formula; symmetry; theory; remark; E_form [eV per atom]; measured
GaBNP; No. 156; SevenNet-l3i5 (machine-learned potential); doubtful: it includes the strain energy of another functional's geometry; 0.2; -
Heusler Ru2FeSi; -; r2SCAN meta-GGA; -; -0.4; -
Ge2HfTiO6; No. 123; MACE-MPA-0 (machine-learned potential); -; -2.2; -
In3B2AlSb6; C222; DFT (PBEsol); -; 0.2; -
PdNiSi2; No. 25; DFT (PBE); doubtful: it includes the strain energy of another functional's geometry; -0.4; -
LaIr3GeSi; P6/mmm; r2SCAN meta-GGA; doubtful: it includes the strain energy of another functional's geometry; -0.9; -
NbMoCo6; No. 123; DFT (PBE); -; -0.1; -
Al2NP; No. 156; MACE-MPA-0+D3(BJ) (machine-learned potential); -; -0.8; -
PdSn4; No. 68; r2SCAN meta-GGA; doubtful: it includes the strain energy of another functional's geometry; -0.2; formation enthalpy = -135 kJ/mol
BaSrHfNbO6; No. 216; DFT (PBE); doubtful: it includes the strain energy of another functional's geometry; -3.1; -
IrBiS; No. 31; DFT (PBE); doubtful: it includes the strain energy of another functional's geometry; -0.2; -
CdGe4Se2Te3; No. 107; DFT-LDA; -; -0.1; -
Ta3Ge5; No. 123; r2SCAN meta-GGA; -; 0.3; -
Si3GeO8; No. 123; vdW-DF-C09; doubtful: it includes the strain energy of another functional's geometry; -1.7; -
Mg3ReH7; P63/mmc; PET-OMat-S (machine-learned potential); -; -0.3; -
Al3NAs2; No. 156; r2SCAN meta-GGA; -; -0.6; -
CuGaTe2; R-3m; optB88-vdW; doubtful: it includes the strain energy of another functional's geometry; -0.1; CuGaTe2 (I-42d): formation enthalpy = -168.2 kJ/mol
SrZrO3; Cmcm; DFT (PBEsol); -; -3.4; SrZrO3 (orthorhombic perovskite, Pnma): formation enthalpy = -1768 kJ/mol (powder, 298.15 K, emf third-law analysis combined with binary oxide data)
BaAl2ZrO6; P4/mmm; DFT (PBE); doubtful: it includes the strain energy of another functional's geometry; -2.9; -
TiZr2TaSi4; Pmm2; TPSS; doubtful: it includes the strain energy of another functional's geometry; -0.5; -
TlSnF3; No. 221; DFT (PBE); -; -2.0; -
Fe3Co3Pd2Ni4; No. 8; SevenNet-l3i5 (machine-learned potential); -; 0.1; -
Sc4AlN5; No. 166; DFT (PBE); doubtful: it includes the strain energy of another functional's geometry; -1.7; -
WMoZn12; No. 166; MACE-MPA-0 (machine-learned potential); -; 0.0; -